DFT results

When ordered Mg0.5Cd0.5SiAs2 [I-4] is calculated with PBEsol+D3, the ΘD (elastic) is 301.7 K.

When lithium molybdenum selenide (Li2MoSe4) [Fd-3m] is calculated with DFT-PBEsol, the D_calc is 4.495 g/cm3, the average nearest-neighbor distance ⟨dNN⟩ is 2.427 angstrom, the unit-cell parameter a is 10.80 angstrom and the average distance from the Se site to its first coordination shell is 2.312 angstrom.

Experimentally, unstrained MnSn2 (I4/mcm) has a volume of 19.94 Å³/atom (157 K, diffraction). When manganese distannide [I4/mcm] (+2.4% uniaxial strain parallel to [001]) is calculated with DFT-PBEsol, the cell volume per atom is 19.0 Å^3/atom.

Measurements on AuCu3 (Fm-3m) find a band gap of 0 eV (a metal, no gap). We ran rSCAN on intermetallic AuCu3 [P4/nmm] and found that its computed VBM–CBM gap is 0.00 eV.

We ran hybrid DFT (HSE06) on intermetallic Mg4LaAl3 [P4/mmm] (same cell size and shape as Mg4LaGa3) and found that its N(E) within ~0.2 eV of EF is 0.327 states/eV per atom, its Voigt–Reuss–Hill shear modulus is 33.50 GPa, its E_Hill is 84.97 GPa, its C11 is 100.2 GPa, its C12 is 40.95 GPa and its C13 is 40.71 GPa.

When Zr2SOH2Br2 [Pm] (applied [100]–[010] shear of +3.6%) is calculated with HSE06+D3, the computed VBM–CBM gap is 3.31 eV.

We ran DFT (r2SCAN) on intermetallic NpZn3 [Pm-3m] (remark: not the ground state) and found that its formation energy is 0.07 eV/atom.

We ran PET-MAD-S 1.6 (machine-learned potential) on palladium gallium fluoride (PdGaF6) [P-1] and found that its cell volume per atom is 12.1 Å^3/atom.

We ran SevenNet-0 (machine-learned potential) on barium hafnium zirconium arsenide (Ba3HfZr2As6) [C2/m] (remark: without LO-TO splitting) and found that its highest Γ-point phonon frequency is 174 1/cm.

Measurements on TaCoTe2 (P21/c) find a = 8.152, b = 6.265, c = 7.795 Å (298 K, powder X-ray diffraction, on the paper's own axes). We ran rev-vdW-DF2 on tantalum cobalt telluride (TaCoTe2) [P21/c] (under 6 GPa pressure) and found that its unit-cell parameter a is 7.837 angstrom, its cell length b is 6.106 angstrom, its c-axis lattice parameter is 7.612 angstrom, its D_calc is 10.16 g/cm3 and its average nearest-neighbor distance ⟨dNN⟩ is 2.518 angstrom.

When Sr2TeBr2 [R-3m] is calculated with HSE06+D3, the computed lowest direct bandgap is 4.017 eV, the Voigt–Reuss–Hill shear modulus is 8.57 GPa, the E_Hill is 21.71 GPa, the C11 is 42.54 GPa, the C12 is 11.72 GPa and the C13 is 7.95 GPa.

When vanadium gallium fluoride (VGaF3) [Pm-3m] ((001)-plane biaxial strain: +2%) is calculated with r2SCAN0 (remark: doubtful), the computed VBM–CBM gap is 2.96 eV.